Simulation summary

r2SCAN predicts that In2GeSiO7 (space group Cm) has a static dielectric constant of 10.0.

LDA gives cubic SrTiO3 (space group Pm-3m) a static dielectric constant of 868.9. In the lab, it shows a static permittivity of 310 (300 K, at 10-1000 GHz).

PBEsol gives B1 MgSe a static dielectric constant of 17.5.

PBE predicts that GaAlN2 (space group R3m) has a static dielectric constant of 9.6.

LDA gives TiO2 (space group Fd-3m) (ε_biax = +2.25% in the (001) plane) a static dielectric constant of 7.0. In the lab, unstrained TiO2 (rutile, P42/mnm) shows a static permittivity of 104 (ceramic, at microwave frequency).

PBEsol gives GaY2N3 (space group P3m1) a static dielectric constant of 14.0.

PBE+D3(BJ) predicts that Sn2S3Se (space group P3m1) (at 1 GPa) (remark: doubtful) has a static dielectric constant of 17.2.

r2SCAN gives zinc-blende GaP (space group F-43m) (on the lattice of AlP) a static dielectric constant of 11.6. In the lab, unstrained GaP (zincblende, F-43m) shows a static permittivity of 11.1 (298 K).

PBEsol gives AlTaO4 (space group I-4m2) a static dielectric constant of 16.0.

r2SCAN predicts that ordered Sc0.5In0.5N (space group Pmn21) (+2.4% [001] uniaxial strain) has a static dielectric constant of 11.9.

PBE gives stishovite (SiO2) (pressurized to 9 GPa) a static dielectric constant of 10.5. Experimentally, SiO2 (amorphous, quartz glass) at ambient pressure has a static permittivity of 3.8.

PBE gives ordered AlAs0.25Sb0.75 (space group P-4m2) (remark: doubtful) a static dielectric constant of 13.5.

PBE predicts that ordered Mg0.75Zn0.25O (space group Pm-3m) has a static dielectric constant of 13.8.

PBE gives orthorhombic perovskite BaTiO3 (ε_biax = -4.5% in the (010) plane) a static dielectric constant of 37.1. Measurements on unstrained BaTiO3 (orthorhombic perovskite, Amm2) find a static permittivity of 800 (213 to 268 K, approximate, below 100 MHz).

PBEsol gives ScAlN2 (space group R-3m) a static dielectric constant of 31.4.

PBEsol gives HfSiC2 (space group P63mc) (remark: doubtful) a static dielectric constant of 19.0.

PBE gives HfZrTi2O8 (space group I-4) (on the lattice of HfZrGe2O8) a static dielectric constant of 31.1.

PBE gives ordered AlP0.5As0.5 (space group P-4m2) (+2.4% biaxial strain parallel to (001), zero out-of-plane strain) a static dielectric constant of 11.5.

PBEsol gives BeZn2S2Se (space group Imm2) a static dielectric constant of 8.8.

PBEsol gives SrS (space group Fm-3m) (in the CaS lattice) a static dielectric constant of 9.8. Measurements on unstrained SrS (NaCl structure, Fm-3m) find a static permittivity of 8.5 (polycrystal, 298 K).

PBEsol predicts that YAlN2 (space group R-3m) has a static dielectric constant of 34.3.

PBE gives rock salt MgO (ε_biax = -2.4% in the (001) plane) a static dielectric constant of 10.5. Experiment gives unstrained MgO (periclase, Fm-3m) a static permittivity of 9.8.

PBEsol gives antifluorite Na2Se (ε_biax = -1% in the (110) plane) a static dielectric constant of 7.0.

PBEsol predicts that Sc2GaN3 (space group P-3m1) (-0.5% biaxial strain in the (0001) plane) has a static dielectric constant of 44.5.

PBEsol gives ScInAlN3 (space group P3m1) (in the ScGaAlN3 lattice) a static dielectric constant of 23.4.

PBEsol predicts that Mg2OsH6 (space group Fm-3m) (+3% biaxial strain in the (111) plane, other dimensions held) has a static dielectric constant of 20.3.

PBEsol gives wurtzite ZnO (space group P63mc) (remark: doubtful) a static dielectric constant of 10.5. As measured, it has a static permittivity of 8.5 (wurtzite, 298 K).

PBEsol gives Mg2Zn2S3Se (space group P3m1) (ε_biax = +1.6% in the (0001) plane) a static dielectric constant of 8.4.

PBE+D3(BJ) predicts that HfO2 (space group P-3m1) has a static dielectric constant of 18.1. Experimentally, HfO2 (phase not stated) has a static permittivity of 25 (298 K).

PBEsol gives Al4PSbAs2 (space group I-4) (+2.4% biaxial strain parallel to (001), zero out-of-plane strain) (remark: doubtful) a static dielectric constant of 12.5.

r2SCAN gives α-Ga2O3 (space group R-3c) (+2.4% biaxial strain in the (0001) plane) a static dielectric constant of 16.0. In experiments on Ga2O3 (alpha, corundum, R-3c), the static permittivity is 18.01 (film, along c, 300 K, infrared ellipsometry with LST relation).

PBEsol gives TeO3 (space group R-3c) (ε_biax = -4.5% in the (0001) plane) (remark: doubtful) a static dielectric constant of 14.3.